crystal	space group	method	energy of formation [eV per atom]	lab value
Ti<sub>2</sub>PSe	P-6m2, no. 187	DFT-r2SCAN	-1.25	-
monoclinic gallium(III) selenide	-	r2SCANh	-0.74	Ga2Se3 (phase not stated): formation enthalpy = -406 kJ/mol (298 K, emf cell)
Hg<sub>8</sub>Mg<sub>7</sub>SrO<sub>16</sub>	C2/m, no. 12	B3LYP	-1.61	-
Ba2Ag12In7	P-6	DFT-r2SCAN	-0.19	-
Rh<sub>2</sub>AgS<sub>4</sub>	Fd-3m, no. 227	DFT-r2SCAN	-0.49	-
Cu<sub>2</sub>Sc<sub>5</sub>Sb	I4/mcm, no. 140	DFT-r2SCAN	-0.47	-
Ti<sub>2</sub>Ge	I4/mcm, no. 140	r2SCAN+rVV10	-0.63	-
Cu7Zn4Si	P-1	DFT-r2SCAN	-0.07	-
GaRh<sub>2</sub>Y<sub>2</sub>	Immm, no. 71	DFT-r2SCAN	-0.92	-
LiGeTaO5	C2/c	DFT-HSE06	-2.41	-
Co<sub>4</sub>Mn<sub>3</sub>Si	I4/mmm, no. 139	DFT-r2SCAN	-0.30	-
Ir<sub>5</sub>TiSc<sub>2</sub>B<sub>2</sub>	P4/mbm, no. 127	DFT-r2SCAN	-0.97	-
Zn<sub>3</sub>Pt<sub>4</sub>Hf	I4/mmm, no. 139	DFT-r2SCAN	-0.70	-
SnHf<sub>24</sub>Si<sub>7</sub>O<sub>64</sub>	P-42m, no. 111	DFT-r2SCAN	-3.55	-
MgTi<sub>2</sub>O<sub>5</sub> (magnesium dititanate)	C2/c, no. 15	r2SCAN+U	-3.25	MgTi2O5 (Cmcm): formation enthalpy = -2509 kJ/mol, or -3.251 eV/atom (298 K, NIST-JANAF thermochemical tables)
Sr2MgWO6	P21/c	DFT-r2SCAN	-3.02	-